Computed values

## ordered HgS₀.₂₅Se₀.₅Te₀.₂₅ [P3m1]
GGA-PBEsol results
remark: without LO-TO splitting
highest zone-center phonon: 248 cm-1

## PtNi₃Ge₂Si₂ [P4mm]
SevenNet-l3i5 (machine-learned potential) results
remark: without LO-TO splitting
highest zone-center phonon: 351 cm-1

## ordered CuAl₀.₅Ga₀.₅O₂ [P3̄m1]
r²SCAN results
remark: without LO-TO splitting
highest zone-center phonon: 795 cm-1

## Bi2Te3, sheet, +1% biaxial strain in its plane
GGA-PBE results
remark: without LO-TO splitting
highest zone-center phonon: 138 cm-1

## rutile IrO₂
MACE-MPA-0 (machine-learned potential) results
remark: without LO-TO splitting
highest zone-center phonon: 661 cm-1
experiment: highest zone-centre phonon = 752 cm⁻¹ (rutile, A1g, highest of Raman-active modes only, Raman scattering)

## CaCu₂PbSe₄ [I4̄]
MACE-MPA-0 (machine-learned potential) results
remark: without LO-TO splitting
highest zone-center phonon: 198 cm-1

## CdZnSe2 [P3m1], at 2 GPa
r²SCAN results
remark: without LO-TO splitting
highest zone-center phonon: 220 cm-1

## MnFePd₃Pt₃ [Amm2]
PET-OMat-S (machine-learned potential) results
remark: without LO-TO splitting
highest zone-center phonon: 208 cm-1

## LaAgO₂ [R3̄m], under uniaxial strain of +1% in the [0001] direction
PET-OMAD-S (machine-learned potential) results
remark: without LO-TO splitting
highest zone-center phonon: 551 cm-1

## HfRuN₂ [P6̄m2]
PET-OMAD-S (machine-learned potential) results
remark: without LO-TO splitting
highest zone-center phonon: 575 cm-1

## ordered In₀.₅Ga₀.₅P [P3m1], biaxial ε_∥ = -0.8%, (0001) plane
GGA-PBE results
remark: without LO-TO splitting
highest zone-center phonon: 342 cm-1
experiment: unstrained In0.5Ga0.5P (alloy, F-43m): highest zone-centre phonon = 372 cm⁻¹ (infrared transmission)

## tetragonal PbTiO₃, +3% (001) biaxial strain, out-of-plane dimension fixed
GGA-PBEsol results
remark: without LO-TO splitting
highest zone-center phonon: 670 cm-1
experiment: unstrained PbTiO3 (tetragonal, P4mm): highest zone-centre phonon = 794 cm⁻¹ (single crystal, A1(LO3) mode, Raman)

## HgZn2SeTe2 [P3m1], +3% biaxial strain in the (10-10) plane
PET-OMAD-S (machine-learned potential) results
remark: without LO-TO splitting
highest zone-center phonon: 197 cm-1

## NaPb₅ [P4̄2₁m]
PET-OMat-S (machine-learned potential) results
remark: without LO-TO splitting
highest zone-center phonon: 158 cm-1

## ordered Sc₀.₅Al₀.₅N [P3m1]
GGA-PBEsol results
remark: without LO-TO splitting
highest zone-center phonon: 659 cm-1

## CaAl₂ZrO₆ [R32]
MACE-MPA-0+D3(BJ) (machine-learned potential) results
remark: without LO-TO splitting
highest zone-center phonon: 792 cm-1

## ordered W₀.₅Mo₀.₅Se₂ [P6̄m2], biaxial ε_∥ = -1.2%, (0001) plane
PET-OMAD-S+D3(BJ) (machine-learned potential) results
remark: without LO-TO splitting
highest zone-center phonon: 363 cm-1

## Zn₂AsI [R3m]
vdW-DF-C09 results
remark: without LO-TO splitting
highest zone-center phonon: 270 cm-1

## WPI, isolated sheet, biaxial in-plane strain ε = +1.5%
r²SCAN results
remark: without LO-TO splitting
highest zone-center phonon: 312 cm-1

## wurtzite ZnSe [P63mc], +2% biaxial strain in the (0001) plane
vdW-DF-cx results
remark: without LO-TO splitting
highest zone-center phonon: 218 cm-1
experiment: unstrained ZnSe (zinc blende, F-43m): highest zone-centre phonon = 205 cm⁻¹ (powder, 300 K, Raman scattering)

## ordered In₀.₇₅Ga₀.₂₅As [R3m], cell parameters taken from In₃GaP₄
PET-OMat-S (machine-learned potential) results
remark: without LO-TO splitting
highest zone-center phonon: 272 cm-1

## CuCo₂ [P3̄m1]
EAM (force field) results
remark: without LO-TO splitting
highest zone-center phonon: 267 cm-1

## Ga₃PAs₂ [Cm], under uniaxial strain of -2% in the [010] direction
MACE-MPA-0 (machine-learned potential) results
remark: without LO-TO splitting
highest zone-center phonon: 341 cm-1

## PbAl₂HfO₆ [P4/mmm]
GGA-PBE results
remark: without LO-TO splitting
highest zone-center phonon: 830 cm-1